Within r2SCAN, K3Sm(BO3)2 [Pnma] (remark: has imaginary modes; without LO-TO splitting) is found to have a highest Γ-point phonon frequency of 1375 cm-1.

AgInTeSe [I212121] was studied in r2SCAN+rVV10 (remark: without LO-TO splitting), where its highest Γ-point phonon frequency equals 198 cm-1.

Within r2SCAN+U, La2FeGaO6 [P21/c] (remark: without LO-TO splitting) is found to have a highest Γ-point phonon frequency of 689 cm-1.

Within r2SCAN, ordered Hf0.5Ti0.5N [P4/mmm] (remark: without LO-TO splitting) is found to have a highest Γ-point phonon frequency of 563 cm-1.

selenium monosulfide (SeS) [C2] was studied in r2SCAN+rVV10 (remark: without LO-TO splitting), where its highest Γ-point phonon frequency equals 419 cm-1.

Ca2ZnSnO5 [Cmc21] was studied in r2SCAN (remark: without LO-TO splitting), where its highest Γ-point phonon frequency equals 664 cm-1.

BaZn(SeO3)2 [P21/c] was studied in r2SCAN (remark: without LO-TO splitting), where its highest Γ-point phonon frequency equals 862 cm-1.

cubic cesium perchlorate was studied in r2SCAN (remark: without LO-TO splitting), where its highest Γ-point phonon frequency equals 1101 cm-1.

Within r2SCAN, YBiO3 [C2/c] (remark: without LO-TO splitting) is found to have a highest Γ-point phonon frequency of 622 cm-1.

ScV(PO4)2 [C2/m] was studied in r2SCAN+U (remark: without LO-TO splitting), where its highest Γ-point phonon frequency equals 1158 cm-1.

Within r2SCAN, Dy2CuGe4O12 [P-1] (remark: without LO-TO splitting) is found to have a highest Γ-point phonon frequency of 885 cm-1.

SrBiCuOSe2 [P21/m] was studied in r2SCAN (remark: without LO-TO splitting), where its highest Γ-point phonon frequency equals 569 cm-1.

SrFeIrO5 [P-1] was studied in PBEsol+U (remark: without LO-TO splitting), where its highest Γ-point phonon frequency equals 750 cm-1.

Within r2SCAN, wurtzite magnesia [P63mc] (remark: without LO-TO splitting) is found to have a highest Γ-point phonon frequency of 539 cm-1. As measured, MgO (rocksalt, Fm-3m) has a highest zone-centre phonon of 396 cm⁻¹ (single crystal, 300 K, infrared spectroscopic ellipsometry).

Within r2SCAN+rVV10, BaSnS2 [Pm] (remark: without LO-TO splitting) is found to have a highest Γ-point phonon frequency of 302 cm-1.

Within r2SCAN, ZrGe2O6 [P-31m] (remark: without LO-TO splitting) is found to have a highest Γ-point phonon frequency of 768 cm-1.